1. tetragonal HfTiSi (No. 139): PBEsol with the coupling to phonons Sommerfeld constant γ 9.83 mJ/(mol K²)
2. orthorhombic CsAgZnTe2 (No. 67): r2SCAN+rVV10 ρ 5.50 g/cm3, energy relative to the most stable decomposition products 48 meV per atom, cohesive energy (E_coh) 2.79 eV/atom
3. orthorhombic La2MgO4 (No. 64): LDA formation enthalpy -3.50 eV/atom
4. AcBO3 (R3m): r2SCAN modulus of rigidity 50.9 GPa, Young's modulus 127 GPa
5. TiS2 (R-3m): r2SCAN+rVV10 theoretical band-gap energy 0.16 eV [experiment: TiS2 (P-3m1): band gap = 0.3 eV (give or take 0.1, an indirect gap, at an unstated temperature, by angle-resolved photoemission, on a nearly stoichiometric sample)]
6. CsCa2V3O10 (P4/mmm): r2SCAN ρ 4.35 g/cm3, energy relative to the most stable decomposition products 118 meV per atom, cohesive energy (E_coh) 5.71 eV/atom
7. 1T-TiTe2 (No. 164): linear response in PBEsol electron-phonon interaction constant λ 0.36
8. GeAsSe (Pnna): r2SCAN (remark: without LO-TO splitting) top zone-centre optical mode 321 cm-1
9. CaB3C4N (Pmm2), carriers: electrons: a calculation of masses (PBEsol's bands fitted to HSE06's, without spin-orbit coupling) minimum vertical separation between the two lowest conduction bands near the CBM (HSE06) 1.29 eV
10. PtInGa (F-43m): r2SCAN width of the photon-energy range with indefinite permittivity 0.00 eV, C* 31, CIE 1976 lightness (L*) 85, CIE a* 3, colour coordinate b* 31, smallest principal plasma frequency ħω_p 8.06 eV
11. monoclinic ZrSe3 (No. 11): r2SCAN+rVV10 electron density-of-states effective mass 1.51 m_0, lightest principal electron mass 0.14 m_0, maximum directional electron effective mass 7.30 m_0, energy of the next band above the CBM at the same k-point, relative to the CBM 0.35 eV, hole DOS mass 1.60 m_0, effective hole mass mh* along the direction of smallest mass 0.25 m_0
12. rhombohedral Y2Rh4TlPb (No. 166): r2SCAN theoretical band-gap energy 0.00 eV